Compound; Symmetry; System; experiment; Theory; Remark; Result
ZrSi3Ge4; P3m1, #156; -; -; PBE; -; mean atomic volume 23.7 Å3/atom
Cr4BiLiO8; I-4m2, #119; under uniaxial strain of +3.6% in the [100] direction, other dimensions fixed; -; PBEsol; -; "largest local magnetic moment (spin contribution) 2.721 μ_B; E_strained − E_unstrained 8.313 meV atom⁻¹; axial stress under uniaxial loading (tensile positive) 7.029 GPa"
VKAg2F6; Fm-3m, #225; -; -; RPBE; doubtful: it includes the strain energy of another functional's geometry; E_f -1.95 eV atom⁻¹
carborundum; Cm, #8; -; SiC (R3m): volume 10.36 Å³/atom (diffraction); RPBE; -; mean atomic volume 11.4 Å3/atom
HfSSe; P3m1, #156; [0001] axis strained uniaxially by -4.5%; -; rev-vdW-DF2; -; "E_strained − E_unstrained 7.936 meV atom⁻¹; axial stress under uniaxial loading (tensile positive) -2.679 GPa"
cubic terbium dihydride; -; -; a = 5.248 Å (β (fluorite), 300 K), density 7.4 g/cm³ (fluorite); PBEsol; not the ground state; "a-axis lattice constant 5.180 Å; density ρ 7.692 g/cm³; mean NN distance 2.243 Å; minimum distance from Tb to its nearest neighbors 2.243 Å; longest center-to-vertex distance in the Tb coordination polyhedron 2.243 Å"
SnSi3C2Ge2; P3m1, #156; -; -; SCAN; -; DOS within ~0.2 eV of EF 0.176 states/eV per atom
SrPbGe2O6; P4/mmm; +1.5% uniaxial strain along [001]; -; PBEsol; -; average lateral strain -0.415 %
Al3InPSbAs2; Amm2, #38; -; -; PET-OMat-S (machine-learned potential); -; B0 57 GPa
InScN2; P3m1, #156; -; -; WC; -; me* 0.20 mₑ
La2FeAlO6; Fm-3m; -; -; PBEsol; doubtful; "a-axis lattice constant 7.539 Å; mean NN distance 2.034 Å"
GaCuPCl; I212121, #24; (100) biaxial strain, ε = -1%; -; PBEsol; -; mean atomic volume 19.9 Å3/atom
LuLaF6; P2/m, #10; -; -; PBE; "doubtful; without LO-TO splitting"; maximum zone-center phonon frequency (no LO-TO splitting) 440 cm-1
dicesium oxide; Pnnm, #58; -; -; PBEsol; -; total-energy difference E − E_R-3m 67.07 meV atom⁻¹
Mg3Hg5O8; Pm; -; -; MACE-MPA-0 (machine-learned potential); without LO-TO splitting; maximum zone-center phonon frequency (no LO-TO splitting) 530 cm-1
Ga8MgNa; C2/m, #12; -; -; LDA; doubtful; DOS within ~0.2 eV of EF 0.255 states/eV per atom
W2Te3S; -; 2D sheet, in-plane εxx = εyy = +1.5%; -; PET-OMat-S (machine-learned potential); -; "E_strained − E_unstrained 5.381 meV atom⁻¹; average in-plane stress σ2D (+ tensile, − compressive) 1.627 N/m"
Ga4AlAs5; I-4, #82; -; -; GFN1-xTB (tight binding); without LO-TO splitting; maximum zone-center phonon frequency (no LO-TO splitting) 317 cm-1
hexagonal lanthanum sesquioxide; P-3m1, #164; -; La2O3 (Ia-3): volume 18.62 Å³/atom (diffraction); PBEsol; -; mean atomic volume 16.0 Å3/atom
TiSnSr2O6; I4/m, #87; (100) biaxial strain, ε = -1.5%; -; PBEsol; -; "frequency of the lowest Γ-point optical mode (negative values denote imaginary frequencies) -79.12 cm-1; ε∞ (isotropic average) 4.949; static refractive index n(0) averaged over directions 2.224"
GaIn3SbAs3; R3m, #160; (0001) biaxial strain, ε = -0.5%; -; LDA; -; "E_strained − E_unstrained 0.541 meV atom⁻¹; avg. in-plane stress (+ = tension) -0.631 GPa"
C15 Rh2Ca; -; under 7.5 GPa; Rh2Ca (C15, Fd-3m) at ambient pressure: band gap 0 eV (a metal, no gap); PBE; -; calculated electronic band gap 0.00 eV
RbAlPBr; Cc; +1.5% biaxial strain in the (100) plane; -; PBEsol; doubtful; reciprocal of the direction-averaged inverse hole effective mass 2.105 mₑ
cubic diamond (carbon); -; -; volume 5.67 Å³/atom (323 K, diffraction); PBEsol; -; mean atomic volume 5.7 Å3/atom